Calculated properties

| Formula | Symmetry | Theory | Computed band gap [eV] | lab value |
|---|---|---|---|---|
| LiOH (lithium hydroxide) | P213 | r2SCAN | 5.62 | - |
| Y2MgNi2 intermetallic | P4/mbm | r2SCAN | 0.00 | - |
| Zn2ScO2N | R3m | HSE06+D3 | 2.76 | - |
| MgNiSb2F16 | P-1 | HSE06 | 3.12 | - |
| LiSrPd4 intermetallic | Cmmm | LDA | 0.00 | - |
| KFe(CN)3 | Fm-3m | HSE06 | 4.46 | - |
| copper titanium selenide Cu4TiSe4 | P-43m | HSE06 | 2.13 | smallest direct gap = 1.35 eV (cubic, Cu-disordered, powder, UV-Vis spectrophotometry) |
| ThRu2Ge2 | I4/mmm | r2SCAN | 0.00 | - |
| BaAlSiH | P3m1 | HSE06 | 1.19 | - |
| B2 LuIr | Pm-3m | r2SCAN | 0.00 | - |
| LiTlO2 | I41/amd | DD-r2SCANH with spin-orbit coupling | 1.58 | - |
| cesium zinc oxide Cs2ZnO2 | I4/mmm | r2SCAN | 2.55 | - |
| Hf7Rh8Hg3Cd2 intermetallic | P4/mmm | r2SCAN+rVV10 | 0.00 | - |
| cerium cobalt silicide CeCoSi | P4/nmm | PBE | 0.00 | band gap = 0 eV (a metal, no gap) |
| potassium bismuth fluoride KBiF4 | P4/mmm | HSE06 | 4.96 | - |
| LaAgTe2 | P3m1 | HSE06 | 1.90 | - |